{"formula": "hexagonal magnesium molybdenum nitride (MgMoN2)", "sg": "P6_3/mmc", "case": "+1% axial strain along [11-20] at fixed cross-section", "xc": "DFT-HSE06", "calculated band gap E_g [eV]": 1.14}
{"formula": "Hf4FeZn3", "sg": "P4/mmm", "case": "spins ferromagnetic", "xc": "DFT-HSE06", "calculated band gap E_g [eV]": 0.00}
{"formula": "BeAg2GeS4", "sg": "I-42m", "xc": "DFT-HSE06", "calculated band gap E_g [eV]": 1.87}
{"formula": "MgPd5Al4", "sg": "P4/mmm", "case": "-3% biaxial strain in the (100) plane, other dimensions held", "xc": "OFR2", "calculated band gap E_g [eV]": 0.00}
{"formula": "TaV3Co4Ge4", "sg": "P-1", "xc": "DFT-HSE06", "calculated band gap E_g [eV]": 0.00}
{"formula": "tetragonal Cu3NbS4 (copper niobium sulfide)", "sg": "I-42m", "case": "cell parameters taken from Cu3NbSe4", "xc": "DFT-r2SCAN", "calculated band gap E_g [eV]": 0.52}
{"formula": "K2MgCoH6", "sg": "P-3m1", "xc": "DFT-HSE06", "calculated band gap E_g [eV]": 0.00}
{"formula": "orthorhombic zirconium palladium silicide (ZrPdSi)", "sg": "Pnma", "xc": "DFT-HSE06", "calculated band gap E_g [eV]": 0.00}
{"formula": "monoclinic copper tin telluride (Cu2SnTe3)", "sg": "P2_1/m", "case": "cell parameters taken from Cu2TiTe3", "xc": "HSE06+D3(BJ)", "calculated band gap E_g [eV]": 0.00}
{"formula": "monoclinic Sn3Pb3STe5", "sg": "Cm", "case": "-2.4% (001) biaxial strain", "xc": "vdW-DF", "calculated band gap E_g [eV]": 0.32}
{"formula": "rhombohedral ytterbium iron oxide (YbFe2O4)", "sg": "R-3m", "xc": "rev-vdW-DF2", "remark": "4f levels left out", "calculated band gap E_g [eV]": 0.00, "expt.": "YbFe2O4 (R-3m): optical gap = 0.1 eV (approximate, linear extrapolation of absorption coefficient, ~50 nm film on YSZ (111), optical absorption edge extrapolation)"}
{"formula": "In2Al2SeS3", "sg": "C2/m", "case": "C2/m order with 60% unlike pairs", "xc": "vdW-DF-cx", "calculated band gap E_g [eV]": 0.00}
{"formula": "BaAlBr6", "sg": "Fm-3m", "case": "on the lattice of CaAlBr6", "xc": "DFT-HSE06", "calculated band gap E_g [eV]": 0.00}
{"formula": "tetragonal Ba2GaO3Br", "sg": "P4/nmm", "xc": "DFT-HSE06", "calculated band gap E_g [eV]": 3.25}
{"formula": "tetragonal Ti4Ir2Co4NiPtAl4", "sg": "I-42m", "case": "uniaxially strained by -2% along [001]", "xc": "PBEsol+DMFT", "calculated band gap E_g [eV]": 0.00}
{"formula": "monoclinic ordered CuAl0.5Ga0.5Te2", "sg": "Pc", "xc": "r²SCANh", "calculated band gap E_g [eV]": 1.48, "expt.": "CuAl0.5Ga0.5Te2 (alloy, I-42d): band gap = 1.42 eV (nanostructure)"}